[PBE] diamond cubic Si: arithmetic mean of the Voigt and Reuss shear moduli = 62.12 GPa, aggregate Young's modulus Y (VRH) = 151.1 GPa, elastic stiffness coefficient c11 = 152.5 GPa, elastic stiffness coefficient c12 = 56.69 GPa, elastic stiffness coefficient c44 = 73.89 GPa [lab value: shear modulus = 63.7 GPa (diamond cubic, 300 K, square root of c44(c11-c12)/2 from single-crystal constants), Young's modulus = 169 GPa (diamond, 298 K, in the (111) plane), C11 = 167 GPa, C12 = 63 GPa (single crystal), C44 = 79.62 GPa (diamond, 298 K, p-type, 410 ohm cm, ultrasound)]
[r2SCAN] Al1 C3 Ti2 W2 in P3m1, trigonal, +1.5% (0001) biaxial strain: a = 3.093 Å, c = 23.48 Å, crystal density = 8.986 g/cm^3, average nearest-neighbor distance ⟨dNN⟩ = 2.224 Å, shortest Al–X distance (X in the first shell) = 2.777 Å, longest center-to-vertex distance in the Al coordination polyhedron = 3.093 Å
[PBEsol] Sc1 Zn1 in Pm-3m, cubic, cell parameters taken from ZnEr: D(E) averaged from about 0.2 eV below to about 0.2 eV above EF = 1.052 states/eV per atom, average Fermi velocity = 3.395 10⁵ m/s
[r2SCAN] C1 Ge2 Si2 Sn1 in Cm, monoclinic: a = 12.56 Å, unit-cell parameter b = 3.681 Å, c = 5.381 Å, crystal density = 4.876 g/cm^3, average nearest-neighbor distance ⟨dNN⟩ = 2.139 Å, angle between the a and c axes of the conventional cell = 114.5 degrees
[PBE] Ti2NF2Cl in Pmmm, -1% uniaxial strain along [010]: D(E) averaged from about 0.2 eV below to about 0.2 eV above EF = 0.434 states/eV per atom
[PET-OMat-S+D3(BJ) (machine-learned potential)] Hf2 O8 Si1 Ti1 in I-4m2, tetragonal, +2% biaxial strain in (001), no Poisson relaxation: strain energy Es = 12.75 meV atom⁻¹, mean biaxial stress (tension positive) = 8.398 GPa
[PBE] Ba1 O6 Sn1 Zr2 in Pmm2, orthorhombic: crystal density = 5.869 g/cm^3, average nearest-neighbor distance ⟨dNN⟩ = 2.172 Å, a = 4.205 Å, unit-cell parameter b = 8.409 Å, c = 4.277 Å, Sn-site bond length averaged over the 4 nearest neighbours = 2.399 Å
[PET-OMat-S+D3(BJ) (machine-learned potential)] ordered Hf0.75Zr0.25SSe in P3m1, trigonal: atomic volume = 23.0 Å³ per atom
[PBE0] cubic pyrochlore Bi2Ti2O7: calculated energy gap = 4.61 eV [lab value: band gap = 2.8 eV (pyrochlore, approximate)]
[rVV10] epsilon-TaN in P-62m, hexagonal, +3% (0001) biaxial strain (remark: doubtful): D(E) averaged from about 0.2 eV below to about 0.2 eV above EF = 0.099 states/eV per atom
[PET-OMAD-S (machine-learned potential)] Fe2P-type Pd2Ge, +1.5% (0001) biaxial strain: atomic volume = 14.7 Å³ per atom
[PBE] Ag3 Au5 Sn8 in P-3m1, trigonal: atomic volume = 24.3 Å³ per atom
[AM05] Cd3 Pb1 Se4 in Amm2, orthorhombic: formation energy per atom = -0.48 eV atom⁻¹
[GFN1-xTB (tight binding)] ordered WS0.5Se1.5 in P3m1, trigonal: energy relative to the Pmn21 ordering = 7.825 meV atom⁻¹
[r2SCAN+rVV10] tetragonal BaO2: bulk modulus B0 = 82 GPa [lab value: bulk modulus = 105 GPa]
[SevenNet-l3i5 (machine-learned potential)] F3 Mg1 Na1 in Cmcm, orthorhombic: energy difference ΔE with respect to the Pnma phase = 29.61 meV atom⁻¹
[PET-MAD-S 1.6+D3(BJ) (machine-learned potential)] Al1 B1 N2 in P-6m2, hexagonal: atomic volume = 12.8 Å³ per atom
[PBE] Hf1 O6 Ru1 Sr2 in P4/mmm, tetragonal, -1.6% (100) biaxial strain: c = 3.992 Å, crystal density = 7.024 g/cm^3, average nearest-neighbor distance ⟨dNN⟩ = 2.156 Å, shortest Sr–X distance (X in the first shell) = 2.815 Å, longest center-to-vertex distance in the Sr coordination polyhedron = 2.896 Å, out-of-plane strain ε⊥ for the (100) orientation = 1.237 %
[PBEsol] ordered In0.5Sc0.5N in R3m, rhombohedral: orientationally averaged effective hole mass (harmonic average) = 0.929 m_0, arithmetic mean of the Voigt and Reuss shear moduli = 45.82 GPa, aggregate Young's modulus Y (VRH) = 124.1 GPa, elastic stiffness coefficient c11 = 229.5 GPa, elastic stiffness coefficient c12 = 113.5 GPa
[PBEsol] ordered Sc0.125Ga0.125Al0.75N in Pm, monoclinic: atomic volume = 11.0 Å³ per atom
[PBE] ordered Zr0.5Hf0.5Si0.5Ge0.5 in Pmmm, orthorhombic: atomic volume = 18.7 Å³ per atom
[HSE06] Bi1 Ga1 In1 P1 in R3m, rhombohedral: calculated energy gap = 0.00 eV
[PBEsol+D3] ordered CdS0.5Se0.5 in P4/mmm, tetragonal, +0.8% [001] uniaxial strain (remark: without LO-TO splitting): highest Γ-point phonon frequency = 216 1/cm
[PBE] ordered Mg0.5Cd0.5S0.5Te0.5 in R3m, rhombohedral, -0.5% (11-20) biaxial strain: out-of-plane strain ε⊥ for the (11-20) orientation = 0.429 %
[LDA] Al1 Co1 Ir1 Ta1 in P4mm, tetragonal: atomic volume = 13.2 Å³ per atom
[PBEsol] Hf3SnSSe7, sheet: E_vac − E_CBM = 5.57 eV
[PBEsol] AuScSe2 in P3m1, +1.2% biaxial strain in the (11-20) plane: a = 4.304 Å, c = 6.276 Å, crystal density = 6.673 g/cm^3, average nearest-neighbor distance ⟨dNN⟩ = 2.589 Å, shortest Se–X distance (X in the first shell) = 2.551 Å, longest center-to-vertex distance in the Se coordination polyhedron = 2.654 Å
[r2SCAN] O5 Ti1 W1 in Pm, monoclinic, +1% (001) biaxial strain: a = 6.205 Å, unit-cell parameter b = 3.745 Å, c = 7.311 Å, crystal density = 6.100 g/cm^3, average nearest-neighbor distance ⟨dNN⟩ = 1.867 Å, shortest Ti–X distance (X in the first shell) = 1.877 Å
[PBEsol] O7 Ti2 Yb2 in Fd-3m, cubic (remark: doubtful): a = 9.944 Å [lab value: a = 10.091 Å (diffraction)]
[PBE] GaPSe4 in I-4, -3.6% biaxial strain in the (001) plane: static relative permittivity = 10.7
[PBE] rutile ZnF2, +0.8% (001) biaxial strain: lowest zone-center optical phonon frequency (negative if imaginary) = 68.89 1/cm
[r2SCAN] Co1 Fe3 Mn1 Ni3 in Pmm2, orthorhombic: magnetization M = 2.02 Bohr magnetons per atom